LDA run on GeIn₂S₂Te₂, ultrathin sheet finished: mean density of states in a window of roughly ±0.2 eV centred on EF = 0.218 states/eV per atom
PBEsol run on hexagonal TiMoN₂ [P-6m2], +2% equibiaxial strain in (0001), other strain components zero finished: mean density of states in a window of roughly ±0.2 eV centred on EF = 0.374 states/eV per atom, mean magnitude of the group velocity on the Fermi surface = 1.973 10⁵ m/s, strain energy = 18.61 meV/atom, average in-plane stress (tensile positive) = 14.85 GPa
rSCAN run on Cu2GePAs [P4mm] finished: mean density of states in a window of roughly ±0.2 eV centred on EF = 0.319 states/eV per atom
PBEsol run on orthorhombic CrWN₂ [Pmm2], uniaxial strain ∥ [010]: +1% finished: mean density of states in a window of roughly ±0.2 eV centred on EF = 0.622 states/eV per atom, mean magnitude of the group velocity on the Fermi surface = 3.401 10⁵ m/s, strain energy = 1.721 meV/atom, σ (uniaxial, tension positive) = 6.160 GPa
PBE+D3 run on ε-Au₃In finished: mean density of states in a window of roughly ±0.2 eV centred on EF = 0.312 states/eV per atom
LDA run on trigonal YSc₂N₃ [P-3m1] finished: mean density of states in a window of roughly ±0.2 eV centred on EF = 0.031 states/eV per atom
rev-vdW-DF2 run on trigonal SrMn₂P₂ [P-3m1] finished: mean density of states in a window of roughly ±0.2 eV centred on EF = 0.705 states/eV per atom, spin polarization around the Fermi energy = 13.50 %, largest local magnetic moment (spin contribution) = 1.772 Bohr magnetons
PBE+D3(BJ) run on orthorhombic copper metasilicate [Pmn2₁], 1.5 GPa finished: mean density of states in a window of roughly ±0.2 eV centred on EF = 0.367 states/eV per atom
PBE run on monoclinic PtPdGeSi [Pm] finished: mean density of states in a window of roughly ±0.2 eV centred on EF = 0.247 states/eV per atom
PBE+SOC run on tetragonal Sc₂AlGaSb₄ [P4/mmm] finished: mean density of states in a window of roughly ±0.2 eV centred on EF = 0.500 states/eV per atom
PBEsol run on orthorhombic MnFe₂ [Fmmm] finished: mean density of states in a window of roughly ±0.2 eV centred on EF = 1.184 states/eV per atom, mean magnitude of the group velocity on the Fermi surface = 2.927 10⁵ m/s, spin polarization around the Fermi energy = 48.41 %, largest local magnetic moment (spin contribution) = 2.181 Bohr magnetons
PBEsol run on hexagonal PdNiGe [P6₃/mmc] finished: mean density of states in a window of roughly ±0.2 eV centred on EF = 0.562 states/eV per atom
PBE+D3(BJ) run on hexagonal AuGaSeTe [P-6m2] finished: mean density of states in a window of roughly ±0.2 eV centred on EF = 0.374 states/eV per atom
LDA run on eta2-AlCu, uniaxial strain ∥ [100]: -0.8% finished: mean density of states in a window of roughly ±0.2 eV centred on EF = 0.204 states/eV per atom
revPBE run on tetragonal MnCo₃ [P4/mmm], (001) biaxial strain, ε = -2% finished: mean density of states in a window of roughly ±0.2 eV centred on EF = 0.823 states/eV per atom, mean magnitude of the group velocity on the Fermi surface = 2.750 10⁵ m/s, spin polarization around the Fermi energy = -55.70 %, largest local magnetic moment (spin contribution) = 3.284 Bohr magnetons, strain energy = 6.630 meV/atom, average in-plane stress (tensile positive) = -4.003 GPa; vs lab value: unstrained Co0.75Mn0.25 (alloy, Fm-3m): ordered moment = 0.6 μB (for Co, average moment)
RPBE run on monoclinic Ni₃Ag₂CuSn₂ [Pm], (010) biaxial strain, ε = +0.5% finished: mean density of states in a window of roughly ±0.2 eV centred on EF = 0.494 states/eV per atom